Simulation summary

| crystal | symmetry | case | theory | remark | theoretical Eg [eV] | experimental value |
|---|---|---|---|---|---|---|
| rock-salt lead(II) selenide | Fm-3m, no. 225 | - | r2SCAN | - | 0.61 | band gap = 0.27 eV (cubic, 300 K) |
| Pb₃HfTi₂O₉ | P4/mmm, no. 123 | - | HSE06 | - | 2.90 | - |
| ZnPbO₂ | P4mm, no. 99 | uniaxial [100] strain of +2% | SCAN | - | 1.77 | - |
| GaF3 | R-3c | on the lattice of CrF3 | LDA | - | 4.78 | unstrained GaF3 (R-3c): band gap = 9.8 eV |
| AuCu3-type YPt₃ | - | - | r2SCAN+rVV10 | - | 0.00 | - |
| antifluorite diberyllium carbide | - | - | GW (G0W0@PBE) | - | 1.97 | - |
| V₂TaNbSe₈ | C2/m, no. 12 | - | r2SCAN | - | 0.00 | - |
| ordered In₀.₂₅Ga₀.₇₅Sb | R3m, no. 160 | - | PBE0+D3(BJ) | - | 0.63 | In0.25Ga0.75Sb (alloy, F-43m): band gap = 0.5 eV (polycrystal, 300 K, electrical and optical) |
| ordered Ge₀.₁₂₅Si₀.₈₇₅C | Pm, no. 6 | - | HSE06@PBE | - | 2.95 | - |
| Ti₃V₂N₅ | R-3m, no. 166 | at a pressure of 10 GPa | TPSS | - | 0.00 | - |
| La₂VRuO₆ | P4/mmm, no. 123 | - | LDA | not the ground state; doubtful | 0.00 | - |
| zinc-blende ZnTe | - | - | LDA (VWN) | - | 1.10 | band gap = 2.25 eV (sphalerite, at Γ) |
| lead dichloride | - | sheet, keeping the PbBr₂ lattice | LDA (VWN) | - | 2.79 | - |
| ordered Hg₀.₂₅Zn₀.₇₅S | Pm, no. 6 | at a pressure of 4.5 GPa | r2SCAN | - | 1.79 | - |
| WZrSe₄ | - | sheet | HSE03 | - | 0.00 | - |
| InBi | F-43m | +2% biaxial strain in the (110) plane | PBE | - | 0.00 | - |
| SnGe₂N₄ | Imma, no. 74 | biaxially strained by -0.75% in the (001) plane | HSE06@PBE | - | 1.67 | - |
| Mg₂SnSe₃ | P-3m1, no. 164 | - | LDA | - | 0.43 | - |
| CdGeO₂Br₂ | Pmm2, no. 25 | - | LDA | - | 0.00 | - |
| HfPtS₂Se₂ | - | sheet, in-plane εxx = εyy = +0.8% | WC | - | 0.62 | - |
| TiSi₅C₆ | P3m1, no. 156 | - | HSE06 | - | 1.75 | - |
| YScN₂ | Imma, no. 74 | - | LDA | - | 0.00 | - |
| ordered W₀.₅Mo₀.₅O₃ | P4cc, no. 103 | uniaxial [001] strain of +1.5% | PBEsol | - | 0.81 | - |
| ordered Ta₀.₅Nb₀.₅Sb | Imm2, no. 44 | - | RPBE | - | 0.00 | - |
| In3Ga | Fm-3m | - | PBEsol | - | 0.00 | - |
| Pb3Sn2S2Se3 | R3m | +3% biaxial strain in the (001) plane | PBE | - | 0.00 | - |
| CuNi₂O₃ | I4/mmm, no. 139 | - | LDA | - | 0.00 | - |
| PtMoS₄ | Imma, no. 74 | - | SCAN | - | 0.00 | - |
| ordered Hf₀.₅Zr₀.₅O₂ | Cmmm, no. 65 | - | HSE06 | - | 5.22 | - |
| Mg₂SnSiO₆ | R3, no. 146 | uniaxial [0001] strain of +1.5% | HSE06@PBE | - | 5.32 | - |
| LiMnNbO₄ | P4₃22, no. 95 | - | PBE0 | - | 4.42 | - |
| CsSnIBr2 | P4/mmm | - | GW (G0W0@PBE) | - | 0.96 | CsSnIBr2 (alloy, Pm-3m): band gap = 1.65 eV (optical absorption onset) |